As4S3Te3, P replacing Te (6-fold site) in a sheet, 1 in every 6 substituted by PBEsol+D3(BJ) (remark: doubtful: it includes the strain energy of another functional's geometry) → substitution energy 0.57 eV
MnZn2PN4 [Fmm2, orthorhombic], Sn replacing P, 1 in every 4 substituted by HSE06 hybrid DFT (remark: doubtful) → theoretical widest gap in the density of states around E_F 0.390 eV
Ti5CN4 [I4/mmm, tetragonal] by r2SCAN meta-GGA → heat of formation -1.79 eV atom⁻¹
(11-20) Pd5Pt surface [P-6m2, hexagonal], d_slab = 4.1 Å by EAM (force field) → E_surf 2.00 J/m²
Ga2Al3N4P [I-4m2] by MVS → theoretical widest gap in the density of states around E_F 0.458 eV, theoretical occupied-unoccupied gap 0.458 eV
Ga5AlAs6 [P31m], neutral Ga vacancy (site 1 of 2), 36-atom cell by r²SCAN+rVV10 → theoretical widest gap in the density of states around E_F 0.956 eV, theoretical occupied-unoccupied gap 0.000 eV
(010) VTi2Si3 surface [Amm2, orthorhombic], d_slab = 7.5 Å by r2SCAN meta-GGA → DOS within ~0.2 eV of E_F 0.604 states/eV per atom
HfVS2Se2 [C2/m], sheet, 2 layers by MVS → theoretical band gap E_g 0.00 eV
CuInSn2 [P4/mmm] by AM05 (remark: doubtful) → average v_F 9.579 10⁵ m/s
Ba2GeP2 [P2_1/c, monoclinic] by r²SCAN0 → theoretical band gap E_g 1.63 eV
Y4SeS2 [R-3m], Cl substituting for S, 1 in 8 by BEEF-vdW (remark: doubtful: it includes the strain energy of another functional's geometry) → substitution energy 1.65 eV
BaMgS2 [Pnma], (100) surface, 7.1 Å film by HSE06 hybrid DFT → IP 5.71 eV
PtCoO2 [R-3m], Al substituting for Pt, 1 in 7 by HSE06 hybrid DFT → substitution energy -2.80 eV
CuAl2-type NiTa2 [I4/mcm, tetragonal], vanadium replacing Ni, 1 in every 8 substituted by DFT (PBEsol) → DOS within ~0.4 eV of E_F 0.934 states/eV per atom
ZrSnSiGeO8 [I-4m2] by DFT (PBEsol) → polycrystalline shear wave velocity 4.011 km s⁻¹, Debye characteristic temperature from elastic data 595.2 K
beta-lutetium disilicate, Ru replacing Si, 1 in every 6 substituted by HSE06 hybrid DFT → theoretical widest gap in the density of states around E_F 3.156 eV, theoretical occupied-unoccupied gap 3.156 eV; vs experiment: undoped Lu2Si2O7 (C2/m): optical gap 7.15 eV (10 K, exciton peak in synchrotron VUV luminescence excitation)
WVGeSi3 [Amm2, orthorhombic] by HSE06 hybrid DFT → DOS within ~0.4 eV of E_F 0.271 states/eV per atom
(11-20) NbZr3C2N2 surface [P-6m2, hexagonal], d_slab = 4.8 Å by r²SCAN+D3(BJ) → E_surf 3.36 J/m²
Ti2CrZn [P4/mmm] by DFT (PBEsol) → Debye characteristic temperature from elastic data 369.7 K
(010) Sr2N2F surface [C2/c, monoclinic], d_slab = 8.4 Å by DFT (PBEsol) → E_surf 0.82 J/m²
CaSbO4 [P-1], (110) surface, 11.4 Å film by DFT-LDA → electron affinity χ 4.04 eV
Pb4MgSe5 [C2/m, monoclinic] by vdW-DF-C09 → theoretical direct gap E_g,dir 0.917 eV
Ba4PdP2 [I-42d], Ir substituting for Pd, 1 in 4 by DFT (PBEsol) (remark: doubtful) → total spin magnetic moment of the cell 0.466 μ_B, largest on-site spin moment 0.044 μ_B
Rh9La3B2Ge [P-3m1, trigonal], neutral vacant B site, 30-atom host supercell by r2SCAN meta-GGA → average nearest-neighbor outward relaxation at the defect site -0.130 Å, displacement d_max of the most displaced host atom 0.287 Å